DFT-PBEsol run on tetragonal lanthanum aluminate (I4/mcm, No. 140) finished: energy difference ΔE with respect to the Pm3̄m phase = -5.19 meV/atom
DFT-r2SCAN run on BaSrTi2O6 (Pmm2), +2.4% uniaxial strain along [001] finished: lattice constant a = 3.913 Å, lattice constant b = 5.625 Å, lattice parameter c = 5.761 Å, crystallographic density Dx = 5.457 g/cm3, mean distance to the closest neighbouring atom = 2.063 Å, shortest O–X distance (X in the first shell) = 1.865 Å
DFT (LDA) run on tetragonal Sr₂RuPbO₆ (I4/m, No. 87) finished: crystallographic density Dx = 7.268 g/cm3, mean distance to the closest neighbouring atom = 2.090 Å, lattice constant a = 5.620 Å, lattice parameter c = 8.384 Å, ⟨d⟩ from the Pb site to its 6 NNs = 2.211 Å
MACE-MPA-0 (machine-learned potential) run on tetragonal NaSn₂ (I4/mmm, No. 139), in the unit cell of NaIn₂ (remark: without LO-TO splitting) finished: maximum zone-center phonon frequency (no LO-TO splitting) = 138 cm⁻¹
DFT-PBE run on TiMoGe2 (P-6m2), +2.4% biaxial strain in the (0001) plane finished: volume = 16.5 A^3/atom
HSE06@PBE run on trigonal Mo₂SSe₂Te (P3m1, No. 156), biaxial ε∥ = -0.75%, (0001) plane finished: theoretical minimum direct band gap = 1.889 eV
PET-OMAD-S (machine-learned potential) run on monoclinic Hf₄Si₃Ge (P2/m, No. 10) finished: formation energy = -0.54 eV/atom
PET-OMat-S (machine-learned potential) run on tetragonal ScTiN₂ (P4/mmm, No. 123), under 15 GPa pressure finished: volume = 9.9 A^3/atom
DFT-PBE run on trigonal ZrGeSi₂O₈ (P3m1, No. 156) finished: formation energy = -2.57 eV/atom
WC run on cubic AlCu (Pm3̄m, No. 221), starting from the CsCl-type structure finished: volume = 12.9 A^3/atom; vs expt.: AlCu (C2/m): volume = 14.03 Å³/atom (diffraction)
DFT-PBE run on rhombohedral Li₂NbBiO₆ (R3, No. 146) finished: formation energy = -1.79 eV/atom
DFT-PBE run on orthorhombic InGaAsSb (Pmm2, No. 25), under 3 GPa pressure finished: lattice constant a = 4.274 Å, lattice constant b = 4.310 Å, lattice parameter c = 6.103 Å, crystallographic density Dx = 5.631 g/cm3, mean distance to the closest neighbouring atom = 2.575 Å, shortest Ga–X distance (X in the first shell) = 2.519 Å